DFT (PBEsol) run on In2AlN3 in P6_3mc finished: computed largest gap near E_F = 0.451 eV, computed energy separation between the highest filled and lowest empty states = 0.451 eV
DFT (r2SCAN) run on Au3Ag2Zn2 in C2/m finished: smallest interatomic separation = 2.735 Å
DFT (r2SCAN) run on Bi2O2Se in I4/mmm, Ag substituting for Bi, 1 in 10 finished: ΔE_sub = 2.31 eV
DFT (PBEsol) run on Rb4SSe in P4/mmm, (101) surface plane, 18.0 Å thin film finished: E_surf = 0.16 J m⁻²
r2SCAN+SOC run on WC-type HfS in P-6m2, (11-20) surface plane, 8.4 Å thin film finished: work function φ = 3.61 eV
r2SCAN+D3(BJ) run on Ag2HgI4 in I-4, neutral I vacancy, 35-atom cell, from the pure elements (remark: doubtful: it includes the strain energy of another functional's geometry) finished: E_f = 2.48 eV
hybrid DFT (HSE06) run on Ti2MnF9 in P-3m1, Zr substituting for Ti, 16.7% Zr finished: computed energy separation between the highest filled and lowest empty states = 1.865 eV, net spin magnetisation per cell = 18 μB, max. atomic spin moment m_s = 4.392 μB
DFT (PBEsol) run on Ba2EuSbO6 in Fm-3m, Cs substituting for Ba, 1 in 8 finished: DOS near E_F (about ±0.4 eV) = 0.607 states/eV per atom, spin polarisation of the electronic states near the Fermi level = 98.90 %, net spin magnetisation per cell = 23 μB, max. atomic spin moment m_s = 5.897 μB
r2SCAN+SOC run on BaMgAuAg in R3m, Mg_Au^{0} center, 32-atom supercell, elemental reference states (remark: doubtful: it includes the strain energy of another functional's geometry) finished: E_f = 1.57 eV
DFT (r2SCAN) run on Ca2N in R-3m, C_N center, site fraction 1/16 finished: length of lattice vector a = 3.609 Å, unit-cell edge length c = 19.38 Å, ⟨d⟩ from the doped site to its 6 NNs = 2.471 Å, lattice volume change on a per-atom basis = 1.330 %
DFT (PBEsol) run on FeCo3 in P-3m1 finished: lowest zone-center optical phonon frequency (negative if imaginary) = 71.58 cm-1
PET-OMAD-S (machine-learned potential) run on IrRh8 in I4/mmm finished: lowest zone-center optical phonon frequency (negative if imaginary) = 140.3 cm-1
TPSS run on HfPtPd2 in P4/mmm finished: DOS near E_F (about ±0.4 eV) = 0.363 states/eV per atom
vdW-DF-C09 run on Si8Ge5Sn3 in P3m1, V_Ge^{0} center (site 5 of 5), 64-atom supercell, elemental reference states (remark: doubtful: it includes the strain energy of another functional's geometry) finished: E_f = 1.80 eV
DFT (r2SCAN) run on Pt8Sn in I4/mmm finished: ΔE_f = -0.17 eV per atom
HSE03 run on MoRh2Cu in I4/mmm finished: compression modulus = 265 GPa
DFT (r2SCAN) run on La5Si3O in Fmmm, F_O center, site fraction 1/4 finished: ΔE_sub = 0.22 eV
DFT (r2SCAN) run on Mg3Y3Ir2Zn in P31m, Zn_i^{0} center, supercell of 27 atoms finished: largest displacement of a host atom = 0.518 Å
MACE-MPA-0 (machine-learned potential) run on NbCoSi in P4/nmm finished: compression modulus = 198 GPa
optPBE-vdW run on V3PdCu in I4mm (remark: doubtful: it includes the strain energy of another functional's geometry) finished: ΔE_f = -0.10 eV per atom
DFT (r2SCAN) run on CuPbF6 in R-3, (11-20) surface, 10.8 Å film finished: max. atomic spin moment m_s = 0.803 μB
DFT (r2SCAN) run on pyrite-type PbO2, Bi_Pb center, site fraction 1/16 finished: length of lattice vector a = 5.374 Å, ⟨d⟩ from the doped site to its 6 NNs = 2.143 Å, lattice volume change on a per-atom basis = 0.410 %
hybrid DFT (HSE06) run on ScNbO4 in C2/c, (110) surface plane, 9.0 Å thin film finished: computed minimum direct energy gap = 4.764 eV; vs measured: bulk ScNbO4 (monoclinic wolframite-type, P2/c): band gap = 4.8 eV (powder, UV-vis diffuse reflectance)
MS-B86bl run on Ge5Si5C2 in P3m1 finished: computed energy separation between the highest filled and lowest empty states = 0.000 eV
hybrid DFT (HSE06) run on CsCl-type TiRu, Ag_Ti center, site fraction 1/16 (remark: doubtful: it includes the strain energy of another functional's geometry) finished: ΔE_sub = 3.43 eV
DFT (r2SCAN) run on LiFePb2O6 in R3, V_O^{0} center (next to 1 Fe and 1 Li), 40-atom supercell, elemental reference states finished: E_f = 0.96 eV
DFT (PBEsol) run on PdAu3 in Pmm2, V_Au^{0} center (site 3 of 3), 32-atom cell, Pd-rich growth conditions finished: E_f = 1.01 eV
DFT (r2SCAN) run on Ti2NbIn in Cmcm, (001) surface, 7.1 Å film finished: DOS near E_F (about ±0.2 eV) = 1.381 states/eV per atom
DFT (PBEsol) run on Cs3Cl2Br in P-3m1 finished: computed energy gap = 4.57 eV
DFT (r2SCAN) run on PdAu4In in C2/m, V_Pd^{0} center, supercell of 36 atoms finished: average outward displacement of the defect's nearest neighbors = -0.041 Å, largest displacement of a host atom = 0.082 Å
DFT (r2SCAN) run on CaAuMgZnGa in C2 finished: crystal density = 6.413 g/cm^3, average nearest-neighbor distance = 2.717 Å, mean Zn–neighbor distance (8 nearest neighbors) = 2.819 Å, mean Mg–neighbor distance (8 nearest neighbors) = 2.820 Å
mBEEF run on Y3RhPd2Sn3 in P-62m (remark: doubtful: it includes the strain energy of another functional's geometry) finished: ΔE_f = -1.10 eV per atom